Benchmark for LuBi2O4I (P4/mmm)

Lattice constant c. Calculations give 9.658 Å with r²SCAN and 9.481 Å with GGA-PBEsol. Measurements give 9.546 Å (diffraction).

Lattice constant a. Calculations give 3.887 Å with r²SCAN and 3.868 Å with GGA-PBEsol. Experiment gives 3.872 Å (powder X-ray diffraction).

Volume. Calculations give 18.68 Å³/atom with GGA-PBE, 18.1 Å³/atom with optB86b-vdW, 18.11 Å³/atom with HSE, 18.18 Å³/atom with r²SCAN, 17.12 Å³/atom with DFT-LDA, 17.73 Å³/atom with GGA-PBEsol, 17.81 Å³/atom with vdW-DF-cx, 17.85 Å³/atom with r2SCAN+rVV10, 17.84 Å³/atom with PET-OMAD-S (machine-learned potential) and 17.82 Å³/atom with PET-OMat-S+D3(BJ) (machine-learned potential). Measurements give 17.89 Å³/atom (diffraction).